Calculated properties

Formula  Symmetry  System  experiment  Theory  Remark  Result
Sc₂NAs  #166  -  -  r²SCAN  -  unit-cell edge length a 3.446 angstrom; c 18.07 angstrom; theoretical density 4.796 g/cm³; mean nearest-neighbour (NN) spacing 2.422 angstrom; average distance from Sc to its 3 nearest neighbors 2.339 angstrom
GaBiS  C2/m  -  -  HSE06+D3  -  unit-cell edge length a 12.26 angstrom; b-axis lattice constant 3.883 angstrom; c 7.525 angstrom; theoretical density 6.183 g/cm³; mean nearest-neighbour (NN) spacing 2.470 angstrom; conventional-cell β 111.2 °
ordered Ta₀.₂₅Nb₀.₇₅Ni  #107  -  -  r²SCAN  -  unit-cell edge length a 4.458 angstrom; c 11.56 angstrom; theoretical density 10.04 g/cm³; mean nearest-neighbour (NN) spacing 2.574 angstrom; average distance from Ni to its 9 nearest neighbors 2.592 angstrom
L12 InAg₃  -  -  a = 4.144 Å (diffraction)  r²SCAN  -  unit-cell edge length a 4.190 angstrom; theoretical density 9.895 g/cm³; mean nearest-neighbour (NN) spacing 2.963 angstrom; average distance from Ag to its 12 nearest neighbors 2.963 angstrom
RuNb₅Ge₂  #115  -  -  r²SCAN  -  unit-cell edge length a 5.082 angstrom; c 5.054 angstrom; theoretical density 9.044 g/cm³; mean nearest-neighbour (NN) spacing 2.605 angstrom; average distance from Ge to its 12 nearest neighbors 2.836 angstrom
delta-SnAu  -  -  a = 4.32, c = 5.52 Å (NiAs type), density 11700 kg/m³ (δ)  r²SCAN  -  unit-cell edge length a 4.353 angstrom; c 5.609 angstrom; theoretical density 11.39 g/cm³; mean nearest-neighbour (NN) spacing 2.841 angstrom; average distance from Sn to its 6 nearest neighbors 2.878 angstrom
delafossite AgInO2  R-3m  -  a = 3.276, c = 18.875 Å (3-layer polytype, powder X-ray diffraction)  HSE06  -  unit-cell edge length a 3.300 angstrom; c 18.90 angstrom; theoretical density 7.115 g/cm³; mean nearest-neighbour (NN) spacing 2.108 angstrom; average distance from In to its 6 nearest neighbors 2.184 angstrom
LaRhIn2  Cmcm  -  a = 4.482, b = 10.257, c = 7.951 Å (diffraction, on the paper's own axes)  r²SCAN  -  unit-cell edge length a 4.559 angstrom; b-axis lattice constant 10.14 angstrom; c 8.050 angstrom; theoretical density 8.415 g/cm³; mean nearest-neighbour (NN) spacing 2.750 angstrom; average distance between each La atom and its closest neighbour 2.667 angstrom
Zn₂CuLaSi  #44  -  -  r²SCAN  -  unit-cell edge length a 4.185 angstrom; b-axis lattice constant 4.220 angstrom; c 10.30 angstrom; theoretical density 6.597 g/cm³; mean nearest-neighbour (NN) spacing 2.611 angstrom; average distance from Si to its 5 nearest neighbors 2.465 angstrom
TiCo2P2  P-3m1  -  -  r²SCAN  -  unit-cell edge length a 3.593 angstrom; c 5.732 angstrom; theoretical density 5.899 g/cm³; mean nearest-neighbour (NN) spacing 2.231 angstrom; average distance from P to its 4 nearest neighbors 2.163 angstrom
LuOBr  -  2D slab, bilayer, one layer rotated by 180°, Br directly above O  -  HSE06+D3  -  unit-cell edge length a 3.754 angstrom; mean nearest-neighbour (NN) spacing 2.452 angstrom; vertical height h between the lowest and highest atoms 16.61 angstrom; spacing d between monolayer centers in the bilayer 10.01 angstrom
cassiterite (SnO₂)  -  -  a = 4.73, c = 3.18 Å (cassiterite), density 6.99 g/cm³ (cassiterite, gem-quality mineral)  HSE06  -  unit-cell edge length a 4.760 angstrom; c 3.193 angstrom; theoretical density 6.920 g/cm³; mean nearest-neighbour (NN) spacing 2.060 angstrom; average distance from Sn to its 6 nearest neighbors 2.061 angstrom
InHSe  #2  -  -  HSE06+D3  -  unit-cell edge length a 4.031 angstrom; b-axis lattice constant 4.031 angstrom; c 10.77 angstrom; theoretical density 4.272 g/cm³; mean nearest-neighbour (NN) spacing 2.010 angstrom; average distance from Se to its 3 nearest neighbors 2.641 angstrom
CoRhW₂  #123  -  -  r²SCAN  -  unit-cell edge length a 2.696 angstrom; c 7.567 angstrom; theoretical density 15.99 g/cm³; mean nearest-neighbour (NN) spacing 2.640 angstrom; average distance from W to its 12 nearest neighbors 2.690 angstrom
AlFeCo₂  #225  -  a = 5.73 Å (Heusler)  PBEsol  -  unit-cell edge length a 5.624 angstrom; theoretical density 7.494 g/cm³; mean nearest-neighbour (NN) spacing 2.435 angstrom; average distance from Al to its 8 nearest neighbors 2.435 angstrom
PbSnIn₄Zn₂Sr₂  #99  periodic 1/1 multilayer  -  r²SCAN  doubtful: the k-mesh, or the interpolation on it, may be too coarse  unit-cell edge length a 4.784 angstrom; c 11.82 angstrom; average distance between each Sn atom and its closest neighbour 2.640 angstrom; average distance between each Pb atom and its closest neighbour 2.715 angstrom
CoIr₂Mo  #40  -  -  r²SCAN  -  unit-cell edge length a 4.333 angstrom; b-axis lattice constant 9.415 angstrom; c 5.379 angstrom; theoretical density 16.32 g/cm³; mean nearest-neighbour (NN) spacing 2.624 angstrom; average distance from Mo to its 12 nearest neighbors 2.690 angstrom
TaN  P-62m  -  a = 5.185, c = 2.908 Å (ε, hexagonal, powder, Debye-Scherrer X-ray diffraction), density 13800 kg/m³ (ε, hexagonal)  r²SCAN  -  unit-cell edge length a 5.208 angstrom; c 2.915 angstrom; theoretical density 14.18 g/cm³; mean nearest-neighbour (NN) spacing 2.085 angstrom; average distance from Ta to its 3 nearest neighbors 2.126 angstrom
HgSnSe₂  -  2D slab, bilayer, one layer rotated by 180°, Se directly above Sn  -  r2SCAN+D3(BJ)  -  unit-cell edge length a 4.212 angstrom; mean nearest-neighbour (NN) spacing 2.674 angstrom; vertical height h between the lowest and highest atoms 13.16 angstrom; spacing d between monolayer centers in the bilayer 8.105 angstrom
PbCdP₂  #122  -  -  r²SCAN  -  unit-cell edge length a 6.015 angstrom; c 11.97 angstrom; theoretical density 5.852 g/cm³; mean nearest-neighbour (NN) spacing 2.590 angstrom; average distance from P to its 4 nearest neighbors 2.600 angstrom
MgSrO₄  #5  -  -  HSE06  -  unit-cell edge length a 6.492 angstrom; b-axis lattice constant 3.818 angstrom; c 6.645 angstrom; theoretical density 3.966 g/cm³; mean nearest-neighbour (NN) spacing 1.748 angstrom; conventional-cell β 116.6 °
InCo₂Cr  #225  -  a = 6.06 Å (powder diffraction)  PBEsol  -  unit-cell edge length a 5.884 angstrom; theoretical density 9.281 g/cm³; mean nearest-neighbour (NN) spacing 2.548 angstrom; average distance from Co to its 8 nearest neighbors 2.548 angstrom
Ir₂Ti  #12  -  -  r²SCAN  -  unit-cell edge length a 8.588 angstrom; b-axis lattice constant 3.896 angstrom; c 5.409 angstrom; theoretical density 16.46 g/cm³; mean nearest-neighbour (NN) spacing 2.676 angstrom; conventional-cell β 105.5 °
CrB  Cmcm  -  a = 2.969, b = 7.858, c = 2.932 Å (diffraction, on the paper's own axes), density 6.2 g/cm³ (single crystal)  r²SCAN  -  unit-cell edge length a 2.906 angstrom; b-axis lattice constant 7.800 angstrom; c 2.903 angstrom; theoretical density 6.339 g/cm³; mean nearest-neighbour (NN) spacing 1.959 angstrom; average distance from Cr to its 7 nearest neighbors 2.177 angstrom